monoclinic CaTlInBrCl3 [Cm] by DFT (PBEsol) -> electron effective mass 0.61 m_e
orthorhombic W2IrRh [Pmm2] by PET-OMat-S (machine-learned potential) -> volume 15.1 Å³/atom
hexagonal RbKNaAs [P63mc] by PET-OMAD-S (machine-learned potential) -> bulk modulus 15 GPa
monoclinic Li6YLuAs4 [C2/m] by DD-RSH-CAM+SOC -> theoretical smallest direct gap 0.571 eV
Ca3NbO4 [P2/c] by HISS (remark: doubtful: a missing or small moment may come from starting with too little spin, or none) -> theoretical band gap 0.00 eV
tetragonal Ag2AuIn [P4/mmm] by MACE-MPA-0 (machine-learned potential) -> formation energy -0.10 eV/atom
tetragonal CdZn3Te4 [P-4m2], (001) in-plane biaxial strain of +1.6%, no out-of-plane cell relaxation by Stillinger-Weber (force field) -> energy relative to the unstrained cell 5.410 meV/atom, mean in-plane stress, positive in tension 1.785 GPa
orthorhombic MoRh2 [Immm] by r2SCAN-L -> formation energy -0.16 eV/atom
tetragonal NbCoGa2 [P4/mmm] by DFT (PBEsol) -> lowest optical phonon at the zone centre (negative if imaginary) 122.5 cm⁻¹
rhombohedral LaAlO3 [R-3c] by rSCAN -> theoretical band gap 4.38 eV [observed: band gap = 5.6 eV (single crystal, optical measurement)]
orthorhombic YNbO4 [Cmmm] by DFT (PBEsol) (remark: without LO-TO splitting) -> highest zone-center phonon 784 cm-1 [observed: YNbO4 (M fergusonite (monoclinic), C2/c): highest zone-centre phonon = 815 cm⁻¹ (powder, Raman-active modes only, Raman spectroscopy)]
rhombohedral In2Al2PSb3 [R3m], (0001) in-plane biaxial strain of -3%, no out-of-plane cell relaxation by r2SCAN meta-GGA -> lowest optical phonon at the zone centre (negative if imaginary) 25.82 cm⁻¹